First-principles data

When monoclinic CrTi2ZrN4 (P2/m) is calculated with PBEsol, the V/N is 9.7 A^3/atom.

We ran PBE on orthorhombic Tb3Ni4Ge4 (Immm) and found that its V/N is 17.0 A^3/atom.

We ran PBEsol on pyrite-type SiAs2 and found that its V/N is 18.3 A^3/atom. As measured, it has a volume of 18.21 Å³/atom (diffraction).

When orthorhombic Fe3CoNi2 (Pmmm) (at 2.5 gigapascals) is calculated with PBE, the V/N is 11.2 A^3/atom.

We ran PET-MAD-S 1.6 (machine-learned potential) on Sn6GeSi9 (R3m) (-1.5% uniaxial strain along [11-20]) and found that its V/N is 25.3 A^3/atom.

We ran PET-MAD-S 1.6 (machine-learned potential) on monoclinic Hg3Zn5Se8 (Pm) (-1% equibiaxial strain in (001)) and found that its V/N is 24.9 A^3/atom.

We ran r2SCAN on tetragonal PbCaHf2O6 (I-42m) and found that its V/N is 13.3 A^3/atom.

When orthorhombic InGaNSb (Pmc21) (-1% axial strain in the [001] direction) is calculated with PBEsol, the V/N is 20.9 A^3/atom.

When InGaO3 II (+0.5% axial strain in the [0001] direction) is calculated with SevenNet-0 (machine-learned potential), the V/N is 12.0 A^3/atom. Experimentally, unstrained InGaO3 (P63/mmc) has a volume of 11.42 Å³/atom (diffraction).

When cubic CsPbBr3 (Pm-3m) is calculated with PBEsol, the V/N is 40.6 A^3/atom. When it is measured, the volume is 40.45 Å³/atom (diffraction).

When hexagonal KPb2PCl2 (P-6m2) (at 2 gigapascals) is calculated with PET-MAD-S 1.6 (machine-learned potential), the V/N is 27.4 A^3/atom.

When KCoO2 (Cmme) is calculated with PET-OMat-S (machine-learned potential), the V/N is 14.9 A^3/atom. As measured, KCoO2 (P4/nmm) has a volume of 14.36 Å³/atom (diffraction).